DFT results

Compound  Symmetry  System  Functional  Theoretical band gap [eV]  lab value
Mg₆SO₃Se₂  #1  at p = 6 GPa  B3PW91  4.5  -
In₂PAs  #160  under biaxial strain of +3% in the (0001) plane  hybrid DFT (HSE06)  0.4  -
Ti₂FeIr₂PdAl₂  #115  under biaxial strain of +2% in the (001) plane  r²SCAN+SOC  0.0  -
PdCo₃GeSi₃  #146  -  PBEsol+DMFT  0.0  -
LaInO₃  #194  -  hybrid DFT (HSE06)  3.7  -
HfZrRuZn  #139  using the HfNbRuZn cell parameters  hybrid DFT (HSE06)  0.0  -
Hg₂ZnSe₃  #156  at p = 4 GPa  hybrid DFT (HSE06)  0.5  -
AlGa₃P₂AsSb  #25  -  HISS  1.5  -
KLiCdTe₂  #156  -  DFT (r2SCAN)  1.4  -
PoCl  #12  -  HSE06+D3(BJ)  1.0  -
MgHgO₂  #166  +2.4% strain along [0001], no Poisson relaxation  hybrid DFT (HSE06)  3.1  -
MgVO₂  #12  uniaxial [100] strain of -1%  hybrid DFT (HSE06)  2.9  -
HgO  P3221  -  HSE06+D3(BJ)  2.7  HgO (Pnma): band gap 1.9 eV (powder)
Cs2AsNO6  Pmm2  -  GW (G₀W₀@HSE06)  6.4  -
Ta₄Mo  #166  uniaxial [11-20] strain of +1.5%  rev-vdW-DF2  0.0  -
V₂TaNbC₄  #25  -  hybrid DFT (HSE06)  0.0  -